DFT (r2SCAN) run on Ca5Te3SSe (space group Cm) (remark: doubtful) finished: me* = 0.39 m_0
DFT-PBEsol run on CNTaZr (space group P63mc, No. 186), cell parameters taken from TaNbCN finished: room-temperature resistivity = 21 μΩ cm
DFT (r2SCAN) run on CNNbTa (space group Imm2, No. 44) finished: calculated electronic band gap = 0.0 eV
DD-RSH-CAM run on magnesium aluminum sulfide MgAl2S4 (space group R-3m, No. 166) finished: calculated minimum direct band gap = 3.817 eV; vs lab value: MgAl2S4 (Pnma): optical gap 4.33 eV (at 13 K, by optical absorption, on a single crystal)
DFT (r2SCAN) run on CGeSi10 (space group P3m1, No. 156), ε_biax = -2% in the (0001) plane (remark: without LO-TO splitting) finished: top zone-centre optical mode = 736 cm-1
HSE12s run on α-NSe, pressure: 1 GPa finished: calculated electronic band gap = 2.7 eV
DFT (LDA) run on Al5BN4P2 (space group P3m1, No. 156) finished: DOS within ~0.4 eV of EF = 0.083 states/eV per atom
PET-OMat-S+D3(BJ) (machine-learned potential) run on hafnon (HfO4Si) finished: average volume per atom = 11 Å³/atom; vs lab value: volume 10.73 Å³/atom (diffraction)
DFT-PBEsol run on rubidium vanadium manganese fluoride Rb2VMnF6 (space group Fm-3m, No. 225) (remark: without LO-TO splitting) finished: top zone-centre optical mode = 453 cm-1
PET-MAD-S 1.6 (machine-learned potential) run on intermetallic Ti3Sn (space group Pm-3m, No. 221), ε_[111] = -0.5%, uniaxial (remark: without LO-TO splitting) finished: top zone-centre optical mode = 256 cm-1
DD-r2SCANH run on indium niobium oxide InNbO4 (space group Pnc2, No. 30) finished: calculated minimum direct band gap = 5.667 eV
hybrid DFT (HSE06) run on intermetallic ZrRhPdCu (space group Pmmm, No. 47), cell parameters taken from ZrRhPdAu (remark: without LO-TO splitting) finished: top zone-centre optical mode = 180 cm-1